CIn2Te (R3m, No. 160), +1% (0001) biaxial strain | DFT (PBEsol) | volume: 24.6 Å³ per atom
AlIn2O6Sc (R3, No. 146), ε_[1-100] = +3%, uniaxial | DFT (PBEsol) | lattice constant c: 13.88 Å | density: 5.816 g/cm³ | mean distance to the nearest neighbour: 1.987 Å | shortest distance from In to its first shell of neighbours: 2.107 Å | longest distance from In to its first shell of neighbours: 2.326 Å | mean transverse strain: -0.954 %
MoW (Cmmm, No. 65) | DFT (PBEsol) | lowest optical phonon at the zone centre (negative if imaginary): 145.0 cm⁻¹
SnGeS2 (P4/mmm) | DFT (r2SCAN) | computed band gap: 0.00 eV
rock-salt zirconium(III) nitride (Fm-3m, No. 225), -1% (001) biaxial strain | DFT (LDA) (remark: without LO-TO splitting) | highest zone-center phonon frequency: 548 cm⁻¹
O12PbSb4Zn (P-31m, No. 162) | HSE06@PBE | computed band gap: 3.05 eV
HgMnS2 (P3m1, No. 156) | DFT (PBE) | volume: 24.6 Å³ per atom
Co8Fe3Pd (P2/m, No. 10), -1% (010) biaxial strain | EAM (force field) | volume: 11.6 Å³ per atom
Se3Ta2Te5W2 (P3m1, No. 156) | BLYP (remark: doubtful) | density of states within about 0.4 eV of the Fermi level: 0.423 states/eV per atom
Cd2SeTe (P3m1, No. 156), -0.8% (0001) biaxial strain | DFT (PBEsol) | lattice constant a: 4.398 Å | lattice constant c: 7.306 Å | density: 5.854 g/cm³ | mean distance to the nearest neighbour: 2.668 Å | shortest distance from Te to its first shell of neighbours: 2.757 Å | longest distance from Te to its first shell of neighbours: 2.801 Å
KBe2BO3H2 (R32) | DFT (PBE) | mean electron effective mass: 0.75 electron masses
CoRu (Cmmm, No. 65), at 6 GPa | vdW-DF-cx | density of states within about 0.2 eV of the Fermi level: 1.619 states/eV per atom | mean Fermi velocity: 3.261 10⁵ m/s | spin polarisation near the Fermi level: -20.62 % | largest spin moment on one atom: 1.475 μB
Nb2CrMnP2 (Pmn21) | SevenNet-l3i5 (machine-learned potential) | volume: 13.5 Å³ per atom
CdPbSeTe (P3m1) | RPBE (remark: without LO-TO splitting) | highest zone-center phonon frequency: 152 cm⁻¹
GeO8Zr3 (Pmmm, No. 47), ε_[010] = +2%, uniaxial | LAK | volume: 12.5 Å³ per atom [measured: unstrained GeO8Zr3 (I-42m): volume 10.91 Å³/atom (diffraction)]
GeSi3Ti4 (Pmmm, No. 47) | PET-OMat-S (machine-learned potential) | lowest optical phonon at the zone centre (negative if imaginary): -69.15 cm⁻¹